DFT results

MACE-MPA-0 (machine-learned potential) run on AlC4SiTa6 (space group P-6m2, No. 187) finished: incompressibility = 264 GPa
LAK run on Cr2HfN3 (space group I4/mmm, No. 139) finished: E_f = -1.13 eV atom⁻¹
DFT-PBEsol run on Cu2InS4Sc (space group I-4, No. 82), under biaxial strain of +1.5% in the (100) plane finished: E_strain = 1.515 meV/atom, mean in-plane normal stress in the tension-positive convention = 0.842 GPa
DFT-PBE run on BaLa3P3S (space group P-6m2) finished: theoretical density = 4.198 g/cm3, mean NN distance = 2.951 Å, cell parameter a = 5.111 Å, lattice parameter c = 11.87 Å, mean distance between the P site and its first-shell neighbors = 2.963 Å
DFT-PBEsol run on LiMg7 (space group P-6m2, No. 187), under biaxial strain of +0.5% in the (0001) plane finished: lattice strain Δd/d_0 of the (0001) planes = -0.198 %
DFT-PBEsol run on Sn2GeC2 (space group Imm2) (remark: doubtful: the cells may differ in a second way, such as a distortion that only some of them made, so their differences needn't come from the stated change) finished: V/N = 18.0 Å³/atom
rev-vdW-DF2 run on 3C-silicon carbide finished: V/N = 10.4 Å³/atom [measured: volume 10.35 Å³/atom (diffraction)]
rev-vdW-DF2 run on PtSe2Te4W2 (space group P3m1, No. 156) finished: theoretical density = 9.230 g/cm3, mean NN distance = 2.655 Å, cell parameter a = 3.553 Å, lattice parameter c = 20.26 Å, ⟨d_NN⟩ (W site, 6-fold coordination) = 2.671 Å
GW (G₀W₀@PBE) run on C40 chromium disilicide, uniaxial strain ε = +3% along [0001] finished: calculated electronic band gap = 0.54 eV [measured: unstrained CrSi2 (P6222): band gap 0.3 eV (approximate value)]
DFT-PBE run on SnGe2Si2 (space group R3m) finished: average DOS within approximately ±0.2 eV of the Fermi level = 0.051 states/eV per atom
MACE-MPA-0 (machine-learned potential) run on ordered PtPdGe0.5Si1.5 (space group Pm, No. 6), +1.5% shear, axes [100] and [010] finished: E_strain = 0.660 meV/atom, shearing stress = 0.917 GPa
DFT-r2SCAN run on Ba3LiN (space group P63/mmc, No. 194) finished: V/N = 40.7 Å³/atom